DFT results

r2SCAN run on RbMn3CrS4 [P2] finished: net magnetization = 0.00 μ_B/atom
PBE run on YNi5 [F-43m] finished: formation energy from the elements = -0.21 eV per atom [experiment: YNi5 (P6/mmm): formation enthalpy = -204 kJ/mol (298 K, aluminium solution calorimetry)]
r2SCAN run on BaPbSiO3(SeO3) [Cm, #8] finished: density ρ = 5.66 g cm⁻³, E_hull (compound itself excluded from the hull) = 59 meV per atom, atomisation energy per atom = 5.07 eV per atom
r2SCAN run on HgSe (mercury selenide) [P43, #78] finished: density ρ = 6.01 g cm⁻³, E_hull (compound itself excluded from the hull) = 84 meV per atom, atomisation energy per atom = 1.67 eV per atom [experiment: HgSe (F-43m): density = 8.25 g/cm³ (300 K), cohesive energy = 344 kJ/mol (heats of formation)]
HSEsol run on NaTaSe2 [P63/mmc, #194] finished: net magnetization = 0.00 μ_B/atom
r2SCAN run on SrPa2O6 [I4/mmm, #139] finished: cell volume per atom = 13.7 Å^3/atom
r2SCAN with independent particles and HSE06's gap, where absorption reaches 1 per μm run on KLaO2 [R-3m], gap: HSE06, wavelength: 589, thickness: 500 finished: photon energy at α = 1 × 10⁴ cm⁻¹ = 5.25 eV
r2SCAN run on PbSbO2I [P4/mmm, #123] finished: calculated bandgap = 1.19 eV [experiment: PbSbO2I (alloy, I4/mmm): band gap = 2.48 eV (UV/Vis diffuse reflectance)]
HSE06 run on Fr2AgTaS4 [C2, #5] finished: calculated E_g^dir = 3.53 eV
G₀W₀@r2SCAN run on K2MgCdBr6 [Pmn21] finished: calculated difference between the direct and fundamental G0W0 band gaps without excitonic effects = 0.03 eV
r2SCAN run on CsTlCd2Cl6 [P21/m, #11], NM calculation finished: bulk modulus = 16 GPa
r2SCAN+U run on TlFe3TiO7 [P312, #149] finished: net magnetization = 0.00 μ_B/atom
r2SCAN+rVV10 run on Pb3Ir2Te3 [R-3, #148] finished: bulk modulus = 83 GPa
r2SCAN run on EuAg2Si2 [I4/mmm, #139] finished: calculated bandgap = 0.00 eV
r2SCAN run on TlZrF5 [P21/c, #14] finished: calculated bandgap = 5.20 eV
DD-RSH-CAM with spin-orbit coupling run on In2Te2Se [Imm2, #44] finished: calculated bandgap = 1.61 eV
PBE run on CsBeF3 [Pnma, #62] finished: formation energy from the elements = -3.14 eV per atom
r2SCAN+rVV10 run on CsLiZn2Br6 [P1] finished: density ρ = 4.15 g cm⁻³, E_hull (compound itself excluded from the hull) = -11 meV per atom, atomisation energy per atom = 2.87 eV per atom
r2SCAN+U run on AgWF8 [P4/nmm, #129] finished: calculated E_g^dir = 0.77 eV
PBE run on Pb2(SO4)(S2O3) [Cm, #8] finished: formation energy from the elements = -1.22 eV per atom
r2SCAN run on YAuSn [P63mc, #186] finished: density ρ = 9.51 g cm⁻³, E_hull (compound itself excluded from the hull) = 51 meV per atom, atomisation energy per atom = 4.51 eV per atom, density of states at the Fermi energy = 0.12 per eV per atom
r2SCAN run on Pb2CdTeO6 [P21/c] finished: net magnetization = 0.00 μ_B/atom
r2SCAN run on Zr3Os [I222, #23] finished: bulk modulus = 126 GPa
r2SCAN+rVV10 run on U3Os3Sb4 [I-43d, #220], NM calculation finished: shear modulus = 48.2 GPa, elastic modulus (E) = 131 GPa